crystal, space group, case, method, volume per atom [Å³/atom], experiment
ZnSe, -, -, SOGGA, 22.2, volume = 22.55 Å³/atom (diffraction)
ordered Sn0.8Ge0.2Te, R-3m, -, optB88-vdW, 33.0, -
ordered HgS0.25Se0.75, Cm, -, DFT (PBEsol), 28.0, -
β-PbO2, P42/mnm, (100) plane strained biaxially by +1.2%, r2SCAN meta-GGA, 14.2, unstrained PbO2 (P42/mnm): volume = 13.87 Å³/atom (diffraction)
ZnGeO3, C2/c, -, MACE-MPA-0 (machine-learned potential), 12.5, -
TiVSn2O8, Immm, -, DFT (PBEsol), 11.1, -
Sc2FeCuCo4C2, I4/mmm, pressurized to 4 GPa, DFT (PBEsol), 10.7, -
NbAs2, C2/m, (001) plane strained biaxially by +1%, r2SCANh+SOC, 18.3, "unstrained NbAs2 (C2/m): volume = 18.01 Å³/atom (295 K, diffraction)"
PtNi2Cu3, P-6m2, -, DFT-LDA, 11.5, -
ε-Ag3Sn, Pmmn, +1.5% uniaxial strain along [010], HISS, 19.1, unstrained Ag3Sn (Pmmn): volume = 18.49 Å³/atom (diffraction)
SnSi2, I-4m2, -, DFT-LDA, 24.1, -
In2Al5As6Sb, R3m, (0001) plane strained biaxially by -0.75%, r2SCAN+D3(BJ), 24.6, -
HfPd2Pt, P4/mmm, -, PET-OMAD-S (machine-learned potential), 15.6, -
In3AlP3As, Pmm2, -, DFT-LDA, 24.2, -
Ca3InO, Pm-3m, -, HSE06 hybrid DFT, 23.3, -
ZrMoS3Te, P3m1, -, HSE06+D3(BJ), 19.6, -
Sc3VO6, R3, -, HSE06 hybrid DFT, 11.2, -
GeS2, Pnnm, -, optB88-vdW, 23.2, GeS2 (I-42d): volume = 22.88 Å³/atom (diffraction)
CdAlAsTe, R3m, -, DFT-LDA, 27.0, -
BaLaAgS3, Cmcm, -, SevenNet-l3i5 (machine-learned potential), 26.7, -
Cd3Zn2Se3STe, Cm, -1% uniaxial strain along [010], HSE06 hybrid DFT, 26.7, -
Rh3In4, Cmmm, -, PET-OMAD-S (machine-learned potential), 18.1, -
PrIrPt, Imma, -, SevenNet-l3i5 (machine-learned potential), 19.6, -
ScZr2PdCu2Al3, Amm2, -, PET-OMAD-S (machine-learned potential), 16.6, -